Calculated properties

mBJ predicts that substitutional In on the Mg site in rhombohedral MgO$_2$Zn (R$\bar{3}$m) (under -1.6% of biaxial strain in the (0001) plane ({111} on the underlying cubic axes), 1 in 7) has a computed largest energy gap near the Fermi level of 3.627 eV and a computed gap between the highest occupied and lowest unoccupied levels of 0.000 eV. In experiments on MgO2Zn (alloy, P63mc), the band gap is 4.5 eV (film).
DFT (PBE) predicts that a neutral Hf vacancy in HfOS (P213) (24-atom cell) has a M$_{tot}$ per cell of 0.099 μ_B and a maximum atom-resolved spin moment of 0.039 μ_B.
DFT (r2SCAN) gives the (11-20) surface of NbTiN2 (P3m1) (6.4 Å film) an electronic DOS in a window of about ±0.2 eV centered on the Fermi energy of 0.533 states/eV per atom.
BLYP predicts that a (100) slab of orthorhombic Ru$_5$Si$_3$ (Pbam) (7.8 Å film) has an electronic DOS in a window of about ±0.2 eV centered on the Fermi energy of 0.835 states/eV per atom.
optB88-vdW gives an atomically thin sheet of rhombohedral ClNZr (R$\bar{3}$m) (2 layers) an ionization energy of 6.94 eV.
DFT (PBEsol) gives the (110) surface of LiH (Fm-3m) (4.2 Å film) (remark: doubtful) a min. internuclear distance of 1.919 angstrom.
DFT (LDA) predicts that a (11$\bar{2}$0) slab of rhombohedral Ga$_2$NP (R3m) (3.5 Å film) has an electron affinity χ of 3.63 eV.
PET-OMat-S (machine-learned potential) gives a (10$\bar{1}$0) slab of hexagonal InP (P6$_3$/mmc) (13.4 Å film) a γ$_{surf}$ of 0.52 J m-2. In experiments on InP (F-43m), the surface energy is 0.86 J/m² ((110) face, fracture surface energy).